| crystal | space group | system | functional | remark | result | lab value |
|---|---|---|---|---|---|---|
| Li2AsPS6 | Cm | biaxial ε∥ = +2%, (100) plane | GW (G₀W₀@PBE) | - | calculated E_gap 2.96 eV | - |
| Pb2TiSnO6 | P4/mmm | - | DFT-PBEsol | - | electron effective mass m* 0.29 m₀ | - |
| In7P3Sb4 | Imm2 | -0.5% uniaxial strain along [100] | DFT-PBE | - | unit-cell edge length a 4.468 Å; lattice parameter b 4.493 Å; c-axis length 44.43 Å; D_calc 5.152 g cm⁻³; nearest-neighbor distance averaged over all atoms 2.721 Å; minimum first-shell distance around In 2.634 Å | - |
| NaNO2 | Imm2 | +2% uniaxial strain along [010] | PBE+D3 | - | electron effective mass m* 3.08 m₀ | - |
| Al3In4ScN8 | Pm | in the ScGa4Al3N8 lattice | DFT-r2SCAN | - | nearest-neighbor distance averaged over all atoms 1.889 Å; average In-site bond length (4 nearest neighbors) 2.025 Å | - |
| ZrHf3CN3 | Pm | uniaxially strained by +0.8% along [100] | rev-vdW-DF2 | - | D(E) averaged from about 0.2 eV below to about 0.2 eV above EF 0.265 states/eV per atom | - |
| FeNi | Fd-3m | - | DFT-PBEsol | - | D_calc 8.790 g cm⁻³; nearest-neighbor distance averaged over all atoms 2.483 Å; unit-cell edge length a 7.022 Å | FeNi (tetrataenite, P4/mmm): density 8.28 g/cm³ |
| lead metastannate | P4mm | - | GW (G₀W₀@PBE) | - | calculated smallest valence-to-conduction band gap at the same k-point 2.977 eV | PbSnO3 (Fd-3m): band gap 2.8 eV (powder, UV-vis diffuse reflectance) |
| rubidium silver bismuth chloride | Fm-3m | - | CHGNet 0.3.0+D3(BJ) (machine-learned potential) | - | cell volume per atom 30.4 Å³/atom | - |
| Zr3Ge3N8 | C2 | - | DFT-PBE | - | hole conductivity effective mass (directional harmonic mean) 0.999 m₀ | - |
| CsGaF4 | I-4m2 | - | revPBE | - | E_f -2.58 eV per atom | - |
| Ni3Au | R-3m | - | EAM (force field) | without LO-TO splitting | highest optical phonon frequency at Γ 274 cm^-1 | - |
| CoCuO2 | P4/mmm | - | DFT-PBEsol | not the ground state | net spin moment 0.00 Bohr magnetons per atom | - |
| arsenic telluride | - | ultrathin sheet | PBEsol+D3(BJ) | - | electron affinity 4.14 eV | - |
| Hf2SrCaO6 | P4/mmm | - | DFT-PBEsol | - | E_f -3.36 eV per atom | - |
| TaWS3Te | P3m1 | - | DFT (LDA) | doubtful: it includes the strain energy of another functional's geometry | E_f -0.86 eV per atom | - |
| SnCe3 | Pm-3m | in the La3Sn lattice | WC | - | D(E) averaged from about 0.2 eV below to about 0.2 eV above EF 3.616 states/eV per atom; average Fermi velocity 1.176 10⁵ m/s; spin polarization near EF 52.79 %; largest single-site spin moment (m_max) 0.992 μ_B | - |
| FeMnOS | R3m | - | PBE+U | - | D(E) averaged from about 0.2 eV below to about 0.2 eV above EF 0.447 states/eV per atom; average Fermi velocity 2.497 10⁵ m/s; spin polarization near EF -37.79 %; largest single-site spin moment (m_max) 4.375 μ_B | - |
| arsenic triiodide | R-3 | at 1 GPa | SevenNet-0+D3(BJ) (machine-learned potential) | without LO-TO splitting | highest optical phonon frequency at Γ 186 cm^-1 | AsI3 (R-3) at ambient pressure: highest zone-centre phonon 216 cm⁻¹ (solid-state vibrational spectra) |
| InGaCu2O4 | P-3m1 | - | MACE-MPA-0 (machine-learned potential) | - | Voigt–Reuss–Hill shear modulus 43.82 GPa; E_Hill 118.1 GPa; second-order elastic constant C11 176.9 GPa; second-order elastic constant C12 83.62 GPa; second-order elastic constant C13 87.24 GPa; second-order elastic constant C33 336.9 GPa | - |
| FeCo | R-3m | - | DFT-PBE | - | D(E) averaged from about 0.2 eV below to about 0.2 eV above EF 1.220 states/eV per atom; average Fermi velocity 2.771 10⁵ m/s; spin polarization near EF -34.53 %; largest single-site spin moment (m_max) 2.388 μ_B | FeCo (Pm-3m): ordered moment 2.9 μB (for Fe) |
| InSc4N5 | R-3m | uniaxially strained by +1% along [11-20] | DFT (LDA) | - | c-axis length 38.44 Å; D_calc 5.380 g cm⁻³; nearest-neighbor distance averaged over all atoms 2.221 Å; minimum first-shell distance around Sc 2.202 Å; distance from Sc to its farthest first-shell neighbor 2.246 Å; average lateral strain -0.208 % | - |
| calcium tellurate | P6222 | - | HSE06@PBE | - | calculated smallest valence-to-conduction band gap at the same k-point 4.221 eV | - |
| Mg2TiSiO6 | R3 | - | mBJ | doubtful | hole conductivity effective mass (directional harmonic mean) 1.944 m₀ | - |